KY2CuS4 in Cmcm, #63, biaxially strained by +0.5% in the (001) plane / PBEsol / unit-cell parameter a: 3.919 Å / b-axis length: 13.39 Å / length of lattice vector c: 13.47 Å / ρ_calc: 3.840 g/cm3 / mean distance to the closest neighbouring atom: 2.556 Å / d_min(K–first shell): 3.075 Å; vs experimental value: KY2CuS4 (Cmcm): a = 3.947, b = 13.345, c = 13.668 Å (diffraction, on the paper's own axes)
SnSiO4 in Pmma, #51 / SevenNet-l3i5 (machine-learned potential) (remark: without LO-TO splitting) / highest Γ-point phonon frequency: 1097 cm-1
MnHg2O3 in Pmmn, #59 / PBE+U / volume per atom: 15.6 Å³ per atom
GaAlP2 in P3m1, #156, same cell size and shape as GaAlAs2 / PET-OMAD-S (machine-learned potential) (remark: without LO-TO splitting) / highest Γ-point phonon frequency: 372 cm-1
SiSn in Pmma, -1.5% biaxial strain in the (001) plane / PET-MAD-S 1.6 (machine-learned potential) (remark: without LO-TO splitting) / highest Γ-point phonon frequency: 445 cm-1
NaLiTaNbO6 in R3, #146, +3% biaxial (11-20) strain at constant perpendicular cell length / HSE06@PBE / theoretical band-gap energy: 4.94 eV
GeSiCSn in Pmm2, #25, at 16 GPa / PBE / average DOS within approximately ±0.2 eV of the Fermi level: 0.230 states/eV per atom / mean magnitude of the group velocity on the Fermi surface: 8.897 10⁵ m/s
MgZnSc4N4F4 in F-43m, #216 / SevenNet-0 (machine-learned potential) / E_f: -2.13 eV per atom
W3MoSe4Te4 in P3m1, #156, biaxially strained by -2% in the (0001) plane / HSE06@PBE / theoretical band-gap energy: 0.93 eV
SiGe in R-3m, #166, under uniaxial strain of +2% in the [11-20] direction / Tersoff (force field) / E_strain: 3.832 meV/atom / σ (uniaxial, tension positive): 2.887 GPa
Hf2ZrSnO8 in R3m, #160 / SevenNet-l3i5 (machine-learned potential) / E_f: -2.89 eV per atom
YGaAl2N4 in P-42m, on the lattice of ScGaAl2N4 / PET-OMat-S (machine-learned potential) (remark: without LO-TO splitting) / highest Γ-point phonon frequency: 718 cm-1
GaB3SbAs3 in Ima2, #46, ordered Cm structure with 42% unlike-atom pairs / PBE+D3(BJ) / theoretical band-gap energy: 0.25 eV
HfPdSe4 in P2/m, #10 / rev-vdW-DF2 / d_min(Hf–first shell): 2.652 Å / maximum first-shell Hf–neighbour separation r_max: 2.675 Å
CaI2 in Pnnm, #58, under uniaxial strain of +0.8% in the [010] direction / PBEsol / lowest q = 0 optical phonon frequency ν_opt (minus sign if imaginary): 33.62 cm-1 / mean high-frequency relative permittivity: 3.984 / static refractive index n(0) averaged over directions: 1.996; vs experimental value: unstrained CaI2 (P-3m1): refractive index = 1.8 (at 410 nm)
Be8MnZn4 in I4/mmm, #139 / PBE / largest on-site spin moment: 3.050 μB
maldonite (Au2Bi) / PET-MAD-S 1.6 (machine-learned potential) / longitudinal wave velocity of the polycrystalline aggregate: 3.000 km s⁻¹ / transverse wave speed cT in a polycrystalline solid: 1.089 km s⁻¹ / elastic Debye temperature θD: 132.1 K; vs experimental value: Debye temperature = 153 K (cubic Laves phase, single crystal, calorimetric, low-temperature heat capacity)
CoNiGe4 in R-3m, #166 / PET-OMat-S (machine-learned potential) / volume per atom: 15.3 Å³ per atom
In3As2Sb in I-4m2 / PET-OMAD-S (machine-learned potential) / lowest q = 0 optical phonon frequency ν_opt (minus sign if imaginary): 41.07 cm-1
TiTaAgCu2 in I4mm / MACE-MPA-0 (machine-learned potential) / volume per atom: 15.3 Å³ per atom
K2TeBr3I3 in R3m, #160 / PET-OMat-S (machine-learned potential) (remark: without LO-TO splitting) / highest Γ-point phonon frequency: 173 cm-1
CoPt in Pm-3m, #221, same cell size and shape as CoFe / PET-OMat-S (machine-learned potential) (remark: without LO-TO splitting) / highest Γ-point phonon frequency: 299 cm-1
MgZnO2 in C2/m, +3% uniaxial strain along [010] / rev-vdW-DF2 / theoretical Eg^dir: 1.793 eV; vs experimental value: MgZnO2 (alloy, P63mc): band gap = 4.5 eV (film)
ZrPbS in P4/nmm, #129, biaxially strained by -3% in the (001) plane / PBE / theoretical band-gap energy: 0.00 eV
SnSi2Ge3 in Cm, #8, Cm-ordered / r²SCAN / mh* (harmonic average over directions): 0.110 m_e / relative energy vs. Imm2 ordering: 16.33 meV/atom
TiNbCu2 in Pmm2, #25 / PBEsol / average DOS within approximately ±0.2 eV of the Fermi level: 0.729 states/eV per atom / mean magnitude of the group velocity on the Fermi surface: 3.765 10⁵ m/s
WCoAl in P3112, #151 / BLYP / average DOS within approximately ±0.2 eV of the Fermi level: 0.773 states/eV per atom
Sc2AlN3 in C2/m / PBEsol / effective mass of electrons: 0.20 m_e
MgZn2O3 in P63mc / PBE / ρ_calc: 4.560 g/cm3 / mean distance to the closest neighbouring atom: 1.998 Å / unit-cell parameter a: 3.294 Å / length of lattice vector c: 15.73 Å
CsSnClIBr in P4/mmm, #123 / PBE / theoretical band-gap energy: 0.44 eV
cubic ZnS / PBEsol / static εr: 9.0; vs experimental value: static permittivity = 8.9 (300 K, oscillator fit to infrared reflectivity)
Ru2GeSi in P21, #4 / MACE-MPA-0 (machine-learned potential) / volume per atom: 13.9 Å³ per atom